Calculated properties

When the Y₃AsS₂ (11-20) surface (space group P-3m1, No. 164) (9.8 Å film) is calculated with r²SCAN, the surface energy is 1.25 J m⁻². We ran rev-vdW-DF2 on a two-dimensional crystal of Ca₂SCl₂ (space group R-3m, No. 166) (2 layers) and found that its ionization potential is 7.22 eV. We ran HSE06 on the (110) surface of ZrNb2Mo (space group P4/mmm) (9.1 Å film) (remark: doubtful: it includes the strain energy of another functional's geometry) and found that its surface energy is 2.03 J m⁻². When Zr substituting for Pd in pyrite-type PdN2 (space group Pa-3) (1 in 16) is calculated with r²SCAN, the unit-cell parameter a is 4.999 angstrom, the average nearest-neighbor distance at the 6-coordinate dopant site is 2.260 angstrom and the change in average atomic volume is -0.992 %. When Mg₆Ir₂Rh (space group P-3m1, No. 164) is calculated with PET-OMAD-S (machine-learned potential), the bulk modulus is 90 GPa. We ran rev-vdW-DF2 on a Ta-for-Zr substitution in ZrPt₂Se₄Te₂ (space group P3m1, No. 156) (1 in 4) and found that its DOS within ~0.4 eV of EF is 0.347 states/eV per atom. When a (100) film of Ag2Sn (about 7 Å thick, with Zr for the outermost Sn) is calculated with LDA, the theoretical band gap is 0.00 eV. In experiments on undoped LiO (P63/mmc), the optical gap is 3.0 eV (powder, 295 K, UV/Vis diffuse reflectance). When As substituting for O in hexagonal LiO (space group P63/mmc) (2.78% As) is calculated with HSE06 (remark: doubtful), the theoretical largest gap near EF is 1.305 eV. We ran PBEsol+D3 on Au2SeCl2 (space group P-1) and found that its theoretical band gap is 0.17 eV. We ran rev-vdW-DF2 on Bi₄As₄Se₈Te₃S (space group Pm, No. 6) and found that its mean atomic volume is 27.1 A^3/atom. When HoAu₂ (space group I4/mmm, No. 139) is calculated with MACE-MPA-0 (machine-learned potential), the ΔHf is -0.88 eV atom⁻¹. When MgLaGa₂Al (space group I-4m2, No. 119) is calculated with GGA-PBEsol, the lowest optical-branch frequency at the BZ center (negative for an imaginary mode) is 88.47 cm⁻¹. We ran PBEsol+SOC on LaWB₄ (space group Cmmm, No. 65) and found that its DOS within ~0.4 eV of EF is 0.148 states/eV per atom. We ran r²SCAN on Ta₄CrW₃N₄ (space group I4mm, No. 107) and found that its transverse wave speed cT in a polycrystalline solid is 3.476 km s⁻¹ and its ΘD (elastic) is 501.1 K. We ran r²SCAN on Y₉Al₃SO₂ (space group P-3m1, No. 164) and found that its DOS within ~0.4 eV of EF is 0.614 states/eV per atom and its mixing energy relative to Y₃AlO and Y₃AlS in the Pm-3m structure is 9.356 meV atom⁻¹. When a neutral Fe-site vacancy in TaFe₂Pb₃O₉ (space group P-3m1, No. 164) (30-atom cell) is calculated with GGA-PBEsol, the DOS within ~0.4 eV of EF is 0.263 states/eV per atom, the spin polarization P close to the Fermi level is -27.16 %, the M_tot per cell is 8.003 μ_B and the max. atomic spin moment ms is 2.031 μ_B. When the Ni₂AlP (010) surface (space group P2₁/c, No. 14) (8.2 Å film) is calculated with HSE06, the work function φ is 4.70 eV. When TiTa2Nb2 (space group C2/m) is calculated with PET-OMat-S (machine-learned potential) (remark: without LO-TO splitting), the highest phonon wavenumber at q = 0 (without LO–TO splitting) is 174 cm⁻¹. When IrBiS (space group Pca2₁, No. 29) is calculated with r²SCAN, the unit-cell parameter a is 6.198 angstrom, the length of lattice vector b is 6.178 angstrom and the unit-cell parameter c is 6.203 angstrom. When a neutral Sc-on-Y antisite in YScCSe (space group R3m) (64-atom cell) is calculated with GW (G0W0@r2SCAN), the theoretical largest gap near EF is 0.684 eV and the theoretical HOMO-LUMO gap is 0.684 eV. We ran GGA-PBEsol on a neutral Sc-site vacancy (next to 2 As and 4 Sb) in Sc₄AsSb₃ (space group Cmmm, No. 65) (32-atom cell, from the pure elements) and found that its formation energy E_f is 4.09 eV. We ran GGA-PBEsol on a Nb-for-Os substitution in ZnOsF₆ (space group R-3, No. 148) (1 in 4) and found that its DOS within ~0.4 eV of EF is 0.551 states/eV per atom, its spin polarization P close to the Fermi level is -72.58 %, its M_tot per cell is 5 μ_B and its max. atomic spin moment ms is 1.010 μ_B. When a neutral Sc-on-Zn antisite in ScPtZn (space group P31m, No. 157) (27-atom cell) is calculated with HSE06, the DOS within ~0.4 eV of EF is 0.529 states/eV per atom. We ran HSE06 on La₃RhAl₃Sn₂ (space group P31m, No. 157) and found that its DOS within ~0.4 eV of EF is 0.317 states/eV per atom. We ran r²SCAN on Lu₄SO₇ (space group Cm, No. 8) and found that its mean atomic volume is 13.3 A^3/atom. We ran LDA on LaSnSe (space group P4/nmm, No. 129) and found that its theoretical band gap is 0.00 eV. As measured, Y2S3 (P21/m) has a formation enthalpy of -1180 kJ/mol (298 K). We ran r2SCAN+D3(BJ) on yttrium(III) sulfide (space group Pnma, No. 62) and found that its ΔHf is -2.53 eV atom⁻¹. When a neutral Mn-site vacancy in Mg₂MnNi₃ (space group P6₃/mmc, No. 194) (36-atom cell, from the pure elements) is calculated with r²SCAN, the formation energy E_f is 1.92 eV. We ran r2SCAN+rVV10 on an Al-for-Sn substitution in SnGeO₂ (space group P4/nmm, No. 129) (1 in 8) and found that its M_tot per cell is 1 μ_B and its max. atomic spin moment ms is 0.083 μ_B. We ran r²SCAN on a neutral Pt-on-Al antisite in CaPtAl (space group Pbcm) (24-atom cell) and found that its largest host-atom relaxation distance is 0.184 angstrom. When a neutral vanadium-site vacancy in vanadium(III) fluoride (space group Pm-3m, No. 221) (32-atom cell) is calculated with GGA-PBEsol, the DOS within ~0.4 eV of EF is 0.458 states/eV per atom, the spin polarization P close to the Fermi level is 99.41 %, the M_tot per cell is 11 μ_B and the max. atomic spin moment ms is 1.617 μ_B. We ran r2SCAN+D3(BJ) on NbSe₂H (space group R3m, No. 160) and found that its single-crystal elastic constant C44 is 13.88 GPa and its ν (Hill average) is 0.236.